Calculations on BiS2 (P-1) with rVV10 yield a V/N of 28 Å³ per atom.

Calculations on ordered VNi2Al1.5Ga1.5 (I4/mmm) with r²SCAN yield a V/N of 13 Å³ per atom.

With r²SCAN, we obtain for YHgO6I (P312) a V/N of 14 Å³ per atom.

With optB88-vdW, we obtain for MgLaAl2 (P4/mmm) a V/N of 24 Å³ per atom.

Calculations on SnN2 (Pa-3) with PET-OMAD-S (machine-learned potential) yield a V/N of 11 Å³ per atom.

With vdW-DF, we obtain for MgHf3N (Pm-3m) a V/N of 18 Å³ per atom.

In the lab, unstrained ZnSe (P63mc) shows a volume of 22.39 Å³/atom (diffraction). With r²SCAN, we obtain for wurtzite zinc selenide (P63mc) (-3% (10-10) biaxial strain) a V/N of 22 Å³ per atom.

In the lab, BaSe3 (P-421m) shows a volume of 28.15 Å³/atom (diffraction). With r2SCAN+rVV10, we obtain for barium triselenide (BaSe3) (Cmcm) a V/N of 33 Å³ per atom.

Calculations on TiNbMoCu (F-43m) (-1% biaxial strain in the (001) plane) with optB88-vdW yield a V/N of 16 Å³ per atom.

With GFN1-xTB (tight binding), we obtain for ordered In0.5Al0.5P (P3m1) a V/N of 24 Å³ per atom.

Experiment gives unstrained GeSe (Pnma) a volume of 22.57 Å³/atom (diffraction). Calculations on α-germanium selenide (-1.5% (001) biaxial strain) with rVV10 yield a V/N of 25 Å³ per atom.

Calculations on ordered Cd0.25Hg0.5Zn0.25Te (R3m) with r²SCAN yield a V/N of 34 Å³ per atom.